Formula & Symmetry & Theory & Elastic shear modulus [GPa] & Tensile modulus [GPa] & observed \\
\hline
KSc4Te6 & Cmcm & r2SCAN+rVV10 & 24 & 61 & - \\
ZrCoGe & Pnma, orthorhombic & DFT (r2SCAN) & 84 & 211 & - \\
CoNi4 & R-3m & DFT (r2SCAN) & 106 & 273 & - \\
ordered Hf$_{0.25}$Ti$_{0.75}$C & Cmmm, orthorhombic & DFT (r2SCAN) & 191 & 458 & - \\
K$_2$Na$_5$ & R-3m, rhombohedral & DFT (r2SCAN) & 3 & 8 & - \\
Si$_3$As$_4$ & I-42m, tetragonal & DFT (r2SCAN) & 44 & 106 & - \\
In$_2$BiAs & I-42d, tetragonal & DFT (r2SCAN) & 22 & 57 & - \\
CsCrV$_2$O$_7$ & P2/c, monoclinic & r2SCAN+U & 42 & 104 & - \\
α-manganese(II) orthogermanate & - & r2SCAN+U & 47 & 124 & - \\
HfZrB4 & Pmmm & DFT (r2SCAN) & 245 & 554 & HfZrB4 (alloy, P6/mmm): Young's modulus = 528.2 GPa (98% dense, micro-indentation) \\
ScAsO3 & P21/m & DFT (r2SCAN) & 14 & 35 & - \\
Mg$_2$Sn$_2$AsP$_3$ & C2, monoclinic & r2SCAN+rVV10 & 28 & 73 & - \\